DFT results

| crystal | space group | functional | V/N [A^3/atom] | measured |
|---|---|---|---|---|
| Mg8Rh2Bi3 | Cmmm, orthorhombic | DFT (r2SCAN) | 23 | - |
| Cu2Au4ZnIn | R-3m, rhombohedral | DFT (r2SCAN) | 16 | - |
| C10H8N2O4 | C2/c, monoclinic | r2SCAN+rVV10 | 9 | volume 9.49 Å³/atom (120 K, diffraction) |
| Rb3Cu2NiCl9 | P-3m1, trigonal | r2SCAN+U | 23 | - |
| K4MgPu3O12 | Im-3m, cubic | r2SCAN+U | 15 | - |
| CaWSbO6 | C2/c, monoclinic | r2SCAN+U | 13 | - |
| Mn2VO9 | P21 | r2SCAN+U+rVV10 | 14 | - |
| Hf2FeCo | Fm-3m, cubic | DFT (r2SCAN) | 16 | - |
| La16Co5Ir3 | Cm, monoclinic | DFT (r2SCAN) | 32 | - |
| KGeIO6 | P312, trigonal | DFT (r2SCAN) | 15 | - |
| MgMn6P4 | P-6m2 | DFT (r2SCAN) | 13 | - |
| RbCeSe2 | P63/mmc, hexagonal | r2SCAN+rVV10 | 33 | RbCeSe2 (R-3m): volume 32.86 Å³/atom (153 K, diffraction) |